Bi2NiSiS6 [I4/mcm] / r2SCAN+rVV10 / site magnetic moment (max.): 1.30 μB / saturation magnetisation μ_0M_s: 0.00 T / absolute spin polarisation at the Fermi level: 0.00 % / E(lowest non-FM order) − E(FM): -98 meV per magnetic atom
Ba4Mo2ReO12 [R-3m] / r2SCAN / site magnetic moment (max.): 1.14 μB / saturation magnetisation μ_0M_s: 0.00 T / E(lowest non-FM order) − E(FM): -128 meV per magnetic atom
Cr3Si-type V3Ni / r2SCAN / site magnetic moment (max.): 0.45 μB / saturation magnetisation μ_0M_s: 0.00 T / absolute spin polarisation at the Fermi level: 0.00 % / E(lowest non-FM order) − E(FM): -7 meV per magnetic atom
SrInRuO5 [C2/c] / r2SCAN / site magnetic moment (max.): 1.56 μB / saturation magnetisation μ_0M_s: 0.00 T / E(lowest non-FM order) − E(FM): -151 meV per magnetic atom
Fe2CuAl3 [P4/mmm] / PBEsol (remark: the magnetic order is undecided) / site magnetic moment (max.): 0.18 μB / saturation magnetisation μ_0M_s: 0.06 T / absolute spin polarisation at the Fermi level: 39 % / E(lowest non-FM order) − E(FM): 0.0 meV per magnetic atom
VSb3S6 [C2/m] / r2SCAN+rVV10 (remark: the magnetic order is undecided) / site magnetic moment (max.): 1.70 μB / saturation magnetisation μ_0M_s: 0.10 T / E(lowest non-FM order) − E(FM): 0.0 meV per magnetic atom
La2CuTiO6 [I-4m2] / HSE06 / site magnetic moment (max.): 0.76 μB / saturation magnetisation μ_0M_s: 0.00 T
perovskite CaIrO3 / r2SCAN / site magnetic moment (max.): 0.46 μB / saturation magnetisation μ_0M_s: 0.20 T / absolute spin polarisation at the Fermi level: 82 % / E(lowest non-FM order) − E(FM): 15 meV per magnetic atom; vs measured: CaIrO3 (Cmcm): saturation moment per atom = 0.008 μB (polycrystal, 5 K, SQUID magnetometry)
TlFeO(CO3) [Pca21] / HSE06 / site magnetic moment (max.): 3.81 μB / saturation magnetisation μ_0M_s: 0.00 T / E(lowest non-FM order) − E(FM): -215 meV per magnetic atom
Zn7Fe2O10 [R3m] / r2SCANh / site magnetic moment (max.): 4.07 μB / saturation magnetisation μ_0M_s: 0.00 T / E(lowest non-FM order) − E(FM): -144 meV per magnetic atom
SrFe2O5 [Pm] / r2SCAN+U (remark: the magnetic order is undecided) / site magnetic moment (max.): 3.42 μB / saturation magnetisation μ_0M_s: 0.06 T / absolute spin polarisation at the Fermi level: 66 % / E(lowest non-FM order) − E(FM): -85 meV per magnetic atom
ordered Mg0.5Zn0.5Mn [Fm-3m] / r2SCAN / site magnetic moment (max.): 3.98 μB / saturation magnetisation μ_0M_s: 0.00 T / absolute spin polarisation at the Fermi level: 0.00 % / E(lowest non-FM order) − E(FM): -64 meV per magnetic atom